Calculated properties

1. CuAgCdSnSSe₃ (space group P1): PET-OMAD-S (machine-learned potential) mean atomic volume 24.6 Å³/atom
2. CaZrP₂O₈ (space group P3̄m1): PBEsol mean atomic volume 13.1 Å³/atom
3. Zr-Ga compound Zr₂Ga (space group I4/mcm): MACE-MPA-0 (machine-learned potential) (remark: without LO-TO splitting) highest optical phonon frequency at Γ 161 cm⁻¹
4. Ca-Ni-Ag-Zn compound CaNi₂AgZn₂ (space group P3̄m1): PBEsol compression modulus 78 GPa
5. rubidium potassium lithium selenide (RbKLi₂Se₂) (space group P4mm), +1.5% isotropic strain within the (110) plane: r2SCAN+D3(BJ) (remark: without LO-TO splitting) highest optical phonon frequency at Γ 368 cm⁻¹
6. strontium zinc silicide (SrZnSi₃) (space group I4mm): rev-vdW-DF2 electronic density of states near the Fermi level (within about 0.2 eV) 0.299 states/eV per atom
7. orthorhombic Ag₃Sn, +0.75% axial strain in the [010] direction: r2SCAN+SOC electronic density of states near the Fermi level (within about 0.2 eV) 0.250 states/eV per atom, total energy per atom referenced to zero strain 0.292 meV per atom, uniaxial tensile stress (negative in compression) 0.513 GPa
8. Li₂Ba₂SbBi (space group P6̄m2): SG4 (remark: doubtful) mean electronic dielectric constant ε_∞ 12.28, directionally averaged long-wavelength refractive index 3.503
9. Ag-Zn-Ga compound Ag₂ZnGa₂ (space group P3̄m1): HSE06 lowest q = 0 optical phonon frequency ν_opt (minus sign if imaginary) 43.54 cm⁻¹
10. H₂ScBr₅ (space group P1): PET-OMat-S+D3(BJ) (machine-learned potential) Hill shear modulus 9.87 GPa, polycrystalline Young's modulus (Hill) 23.35 GPa, Poisson's ratio from the Hill-averaged bulk and shear moduli 0.183
11. Ti-Co-Ir-Sn compound TiCoIrSn (space group I4̄m2): PBEsol (remark: without LO-TO splitting) highest optical phonon frequency at Γ 276 cm⁻¹
12. SnPbGe₃Si₃ (space group Pm): PET-OMAD-S (machine-learned potential) mean atomic volume 24.7 Å³/atom
13. GaSnSbTe4 (space group R3m): optB88-vdW electronic density of states near the Fermi level (within about 0.2 eV) 0.366 states/eV per atom
14. FeSbS (space group Pmn2₁): PBEsol+SOC electronic density of states near the Fermi level (within about 0.2 eV) 0.666 states/eV per atom, maximum site-projected spin moment 0.564 μ_B, maximum on-site orbital magnetic moment (absolute value) 0.029 μ_B
15. L12 Fe₃Ge, -1.6% isotropic strain within the (001) plane: PBEsol electronic density of states near the Fermi level (within about 0.2 eV) 0.782 states/eV per atom, Fermi velocity averaged over the Fermi surface 2.328 10⁵ m/s, spin polarization ratio near the Fermi energy -62.50 %, maximum site-projected spin moment 2.177 μ_B, total energy per atom referenced to zero strain 3.572 meV per atom, mean in-plane stress (negative in compression) -3.403 GPa [experimental value: unstrained Fe3Ge (Pm-3m): ordered moment 2.2 μB (for Fe, magnetization and Mossbauer spectroscopy)]
16. Cd₂Zn₂S₃Se (space group R3m): PBEsol mean atomic volume 22.7 Å³/atom